lanthanum titanium oxynitride in No. 1 by r2SCAN meta-GGA → electrons per atom (filled shells, O 2p) 4.9, band centre from the valence band top (filled shells, O 2p) -4.17 eV, electrons per atom (filled shells, N 2p) 4.0, band centre from the valence band top (filled shells, N 2p) -2.34 eV
HfHo2Cs2Te6 in No. 12 by r2SCAN+rVV10 → hole mass (along b) 0.31 m_e, hole mass (along a) 0.31 m_e, hole mass (normal to the ab plane) 11 m_e
CuSO4·5H2O in No. 2 by r2SCAN+rVV10 → energy above hull 0.0 meV/atom, cohesive energy 3.82 eV/atom, density 2.39 g/cm³ [experiment: density 2.286 g/cm³]
CoRh2GeO6 in R3 by r2SCAN+U → electrons per atom (filled shells, Ge 4p) 0.9, band centre from the valence band top (filled shells, Ge 4p) -6.21 eV, electrons per atom (filled shells, O 2p) 5.0, band centre from the valence band top (filled shells, O 2p) -4.51 eV
CuP4I in No. 4 by r2SCAN meta-GGA → energy above hull 11 meV/atom, cohesive energy 3.24 eV/atom, density 3.70 g/cm³, formation energy with spin-orbit coupling -0.123 eV/atom
IrNiY2Si4 in No. 38 by r2SCAN meta-GGA → states at the Fermi level 0.38 per eV per atom
AlZrMg in No. 189 by r2SCAN meta-GGA → formation energy -0.25 eV/atom
AuAlTe2 in P1 by r2SCAN+rVV10 → hole mass (at 14° from [110]) 0.27 m_e, hole mass (at 8° from [1−10]) 0.36 m_e, hole mass (at 7° from c) 1.9 m_e
C13H16N2O3Pd in No. 2 by r2SCAN+rVV10 → distance to the next valence band 0.15 eV
Bi2MgIrO6 in P21/c by HSE06 hybrid DFT → sizes of the largest moments within atomic spheres (Ir) 0.50 μB
MnCuYTe3 in No. 63 by r2SCAN+rVV10 → shear modulus 13.4 GPa, Young's modulus 34.0 GPa, Poisson ratio 0.27, density 5.79 g/cm³, hydrostatic bulk modulus 21.7 GPa, universal anisotropy index 6.2
Mo2TaTi2 in No. 166 by r2SCAN meta-GGA → volume 16.4 Å³/atom
Pb2SrBr6 in No. 12 by r2SCAN meta-GGA → r2SCAN gap without the coupling 3.50 eV
RuCoMn2 in No. 44 by r2SCAN meta-GGA → electrons per atom (filled shells, Mn 3d) 5.6, band centre from the Fermi level (filled shells, Mn 3d) -2.82 eV, electrons per atom (filled shells, Co 3d) 7.7, band centre from the Fermi level (filled shells, Co 3d) -2.54 eV, electrons per atom (filled shells, Ru 4d) 7.5, band centre from the Fermi level (filled shells, Ru 4d) -2.75 eV
C6H5N3O2 in No. 19 by r2SCAN+rVV10 → volume 9.5 Å³/atom [experiment: volume 10.03 Å³/atom (296 K, diffraction)]
YCr4Al8 in I4/mmm by r2SCAN meta-GGA → states at the Fermi level per eV per atom of its element (Y 4d) 0.42, states at the Fermi level per eV per atom of its element (Cr 3d) 0.40, states at the Fermi level per eV per atom of its element (Al 3p) 0.14
V2WIr5 in Pbam by r2SCAN meta-GGA → field gradient Vzz (V) 0.53 ×10²¹ V/m², field gradient's asymmetry (V) 0.41, quadrupole coupling size (V) 0.662 MHz, highest NQR line (V) 0.140 MHz, field gradient Vzz (W) -4.92 ×10²¹ V/m², field gradient's asymmetry (W) 0.82
Ag4Mg in No. 71 by r2SCAN meta-GGA → plasma frequency 8.08 eV, rms Fermi velocity 12.9 ×10⁵ m/s, resistivity times mean free path 10.0 ×10⁻¹⁶ Ω m², lowest plasma frequency 7.97 eV, highest plasma frequency 8.18 eV, resistivity times mean free path along best axis 9.73 ×10⁻¹⁶ Ω m²
Al2Au6Pd in No. 12 by r2SCAN meta-GGA → permittivity at 633 nm (ε1) -11, permittivity at 633 nm (ε2) 11
MnPb2O2Cl2 in No. 12 by r2SCAN+U+rVV10 → hole density of states mass 5.1 m_e, effective density of valence states at 300 K 2.9e+20 per cm³, distance to the next valence band of its spin 0.63 eV
ScY3Tl4S8 in No. 166 by r2SCAN+rVV10 → calculated band gap with spin-orbit coupling 1.26 eV
Ga9As8N in No. 1 by r2SCAN meta-GGA → mean Bader basin volume (Ga) 15.7 Å³, mean Bader basin volume (As) 27.9 Å³, mean Bader basin volume (N) 16.1 Å³
IrLaNa2H8 in No. 164 by r2SCAN+SOC → valence spin splitting 0.00 meV, valence spin splitting coefficient α 0.00 eV Å, conduction spin splitting 0.00 meV, conduction spin splitting coefficient α 0.00 eV Å
Al12Pd7Sr2 in No. 174 by r2SCAN meta-GGA → states at the Fermi level per eV per atom of its element (Sr 4d) 0.42, states at the Fermi level per eV per atom of its element (Pd 4d) 0.17, states at the Fermi level per eV per atom of its element (Al 3p) 0.38